Calculated properties

* AgTe2Se [I4/mmm]: DFT (LDA) (remark: doubtful) density of states within about 0.4 eV of the Fermi level 0.495 states/eV per atom
* Ir (iridium): SevenNet-l3i5 (machine-learned potential) longitudinal speed of sound in a polycrystal 4.859 km/s, transverse speed of sound in a polycrystal 2.365 km/s, elastic Debye temperature 324.0 K; vs measured: longitudinal speed of sound = 5380 m/s, or 5.38 km/s (fcc, 293 K), transverse speed of sound = 3.29 km/s (polycrystal), Debye temperature = 420 K (cubic)
* MgCl₂ (magnesium dichloride) [Pmma, no. 51]: TPSS mean electron effective mass 0.40 m_e
* Zn₃SSeTe [P3m1, no. 156], Sb_Se (site 1 of 2), site fraction 1/6: DFT (PBE) calculated widest gap near the Fermi level 0.379 eV, calculated gap between filled and empty levels 0.000 eV
* Ga₂TeSe [P3̄m1, no. 164], isolated sheet, 2 monolayers: vdW-DF-cx electron affinity 3.9 eV
* SnPtS₂Se₂ [P2/m, no. 10], isolated sheet, 2 monolayers: DFT (LDA) hole mass (harmonic mean over directions) 0.621 m_e
* ZnGeN2 [R3m], O substituting for N (next to 3 Ge and 1 Zn), 1 in 14: DFT (PBE) substitution energy -1.2 eV
* AgCuS (copper silver sulfide) [Cmcm, no. 63], Cd_Ag, site fraction 1/8: DFT (PBEsol) lattice constant a 3.877 Å, lattice constant b 6.731 Å, lattice constant c 8.028 Å, mean distance from the doped site to its 2 nearest neighbours 2.699 Å, change in volume per atom -1.019 %
* WSeS (tungsten sulfide selenide), isolated sheet: PET-OMat-S (machine-learned potential) (remark: doubtful: the cell and its end members may not have kept one structure) energy of mixing from WSe2 and WS2 as such sheets -3.717 meV/atom
* GaS [P-6m2], sheet, 4 layers: r²SCAN+D3(BJ) cleavage energy 0.3 J/m2
* Sc₃AlN₄ [Pm3̄m, no. 221]: MACE-MPA-0 (machine-learned potential) volume 11 Å³/atom
* Sn₃Ge₅ [P4̄3m, no. 215]: DFT (LDA) density of states within about 0.4 eV of the Fermi level 0.055 states/eV per atom